Computed values

We ran HISS on tetragonal C2 Ge1 Sn1 Zr2 [I-4m2] and found that its volume per atom is 19.1 Å^3/atom.
When rhombohedral Hf1 S7 Se1 Sn3 [R3m] is calculated with DFT (PBEsol), the volume per atom is 23.4 Å^3/atom.
We ran DFT (PBEsol) on tetragonal Rh1 Si2 V5 [P-4m2] and found that its volume per atom is 12.6 Å^3/atom.
We ran DFT (PBEsol) on orthorhombic Al1 Cu2 Pt3 [Cmmm] and found that its volume per atom is 13.5 Å^3/atom.
We ran r2SCAN meta-GGA on tetragonal C2 In4 S1 Se1 [I-4] and found that its volume per atom is 21.4 Å^3/atom.
We ran HSE06 hybrid DFT on orthorhombic Bi9 Cd4 Sr9 [Pbam] (biaxially strained by -1% in the (010) plane) and found that its volume per atom is 34.7 Å^3/atom.
We ran DFT (PBEsol) on orthorhombic Ag1 Cu1 Ga3 Ni3 [Pmm2] (at a pressure of 8 GPa) and found that its volume per atom is 12.3 Å^3/atom.
When monoclinic Co4 Cu1 Ni1 Pt4 [Cm] (at a pressure of 3 GPa) is calculated with r2SCAN meta-GGA, the volume per atom is 12.8 Å^3/atom.
Experiment gives C9H8BrNO (P-1) at ambient pressure a volume of 10.67 Å³/atom (298 K, diffraction). When C9H8BrNO [P-1] (at 4 GPa) is calculated with r2SCAN+D3(BJ), the volume per atom is 8.5 Å^3/atom.
We ran MACE-MPA-0 (machine-learned potential) on orthorhombic ordered In0.5Ga0.5B2 [Immm] (remark: doubtful: it relaxed to a cell whose proportions differ from the given one's by over 8%) and found that its volume per atom is 11.0 Å^3/atom.
When C5H8O3S2 (P21/c) at ambient pressure is measured, the volume is 11.37 Å³/atom (150 K, diffraction). We ran r2SCAN+D3(BJ) on monoclinic C5H8O3S2 [P21/c] (at a pressure of 2 GPa) and found that its volume per atom is 9.5 Å^3/atom.
We ran PET-OMat-S+D3(BJ) (machine-learned potential) on Hf2Ni2GaBi [P-4m2] and found that its volume per atom is 18.0 Å^3/atom.